Calculated properties

Calculations on wurtzite ZnTe (space group P63mc) (+2.4% uniaxial strain along [0001]) with WC yield a calculated minimum vertical band gap of 1.107 eV. In experiments on ZnTe (P63mc), the band gap is 2.3 eV (nanostructure, micro-photoluminescence of single nanowires at room temperature). Calculations on cubic CdS (space group F-43m, no. 216) with PBE0@PBE yield a calculated minimum vertical band gap of 2.750 eV. Experimentally, it has a band gap of 2.42 eV (sphalerite, 298 K). With GW (G0W0 from LDA), we obtain for zinc-blende GaAs (space group F-43m) a calculated minimum vertical band gap of 0.989 eV. When it is measured, the band gap is 1.42 eV (cubic, direct). Calculations on cubic CdTe (+0.5% (001) biaxial strain) with GW (G0W0 from PBE) yield a calculated minimum vertical band gap of 1.345 eV. Experimentally, unstrained CdTe (zincblende, F-43m) has a band gap of 1.43 eV (298 K). Calculations on Li2PdO2 (space group Immm, no. 71) (uniaxially strained by -1.5% along [010]) with PBE0@PBE yield a calculated minimum vertical band gap of 4.456 eV. Calculations on ScGaAl2N4 (space group P-42m, no. 111) with GW (G0W0 from PBE) yield a calculated minimum vertical band gap of 4.610 eV. With HSE06@PBE, we obtain for ordered In0.5Ga0.5N (space group P-4m2, no. 115) a calculated minimum vertical band gap of 1.366 eV. When In0.5Ga0.5N (alloy, wurtzite, P63mc) is measured, the band gap is 1.75 eV (film, 295 K, optical absorption). Calculations on Ca2ZnAs2 (space group I4/mmm) with HSE06@PBE yield a calculated minimum vertical band gap of 1.538 eV. With PBE0@PBE, we obtain for B2NP (space group P-4m2, no. 115) (-0.5% (001) biaxial strain) a calculated minimum vertical band gap of 2.807 eV. Calculations on Zr2N2S (space group P-3m1, no. 164) (+2% (0001) biaxial strain) with HSE06 yield a calculated minimum vertical band gap of 2.528 eV. Calculations on tetragonal CaC2 (uniaxially strained by +1% along [110]) with PBEsol yield a calculated minimum vertical band gap of 2.165 eV. Calculations on antifluorite Li2Se (6 GPa) with HSEsol yield a calculated minimum vertical band gap of 4.953 eV. With PBE+D3, we obtain for wurtzite AlN (space group P63mc) (+0.75% uniaxial strain along [11-20]) a calculated minimum vertical band gap of 4.395 eV. Experimentally, unstrained AlN (2H, P63mc) has a band gap of 6.2 eV (direct). Calculations on zinc-blende Si0.5Ge0.5 (-0.8% (001) biaxial strain) with B3LYP yield a calculated minimum vertical band gap of 3.094 eV. With HSE06, we obtain for rock-salt NaBr (space group Fm-3m) (at 1 GPa) a calculated minimum vertical band gap of 5.441 eV. When NaBr (NaCl structure, Fm-3m) at ambient pressure is measured, the band gap is 7.5 eV. With HSE06@PBE, we obtain for Ca3PCl3 perovskite ((001) biaxial strain, ε∥ = +3%, ε⊥ = 0) a calculated minimum vertical band gap of 2.965 eV. With GW (G0W0 from LDA), we obtain for hexagonal diamond Si a calculated minimum vertical band gap of 1.603 eV. As measured, Si (phase not stated) has a smallest direct gap of 3.4 eV (4 K). With HSE06@PBE, we obtain for GaBAsSb (space group R3m, no. 160) (+0.8% (0001) biaxial strain) a calculated minimum vertical band gap of 1.410 eV. Calculations on HfPtSi (space group F-43m, no. 216) with AM05+SOC yield a calculated minimum vertical band gap of 2.118 eV. Calculations on ordered Mg0.5Zn0.5O (space group P4/mmm, no. 123) ((001) biaxial strain, ε∥ = +2.4%, ε⊥ = 0) with GW (G0W0 from PBE) yield a calculated minimum vertical band gap of 4.074 eV. As measured, Mg0.5Zn0.5O (alloy, P63mc) has a band gap of 4.5 eV (film). Calculations on zinc-blende CdSe (space group F-43m, no. 216) with PBEsol yield a calculated minimum vertical band gap of 0.445 eV. Experimentally, it has a band gap of 1.67 eV (zincblende). With HSE06@PBE, we obtain for Na2HgO2 (space group I4/mmm) a calculated minimum vertical band gap of 3.226 eV. Calculations on zinc-blende ZnS (space group F-43m) (-2% biaxial strain in the (001) plane) with GW (G0W0 from PBE) yield a calculated minimum vertical band gap of 3.398 eV. Experiment gives unstrained ZnS (β, F-43m) a band gap of 3.6 eV (0 K). With PBE, we obtain for rutile GeO2 (+1% (001) biaxial strain) a calculated minimum vertical band gap of 1.531 eV. Experimentally, unstrained GeO2 (rutile, P42/mnm) has an optical gap of 5.35 eV (direct-allowed transition).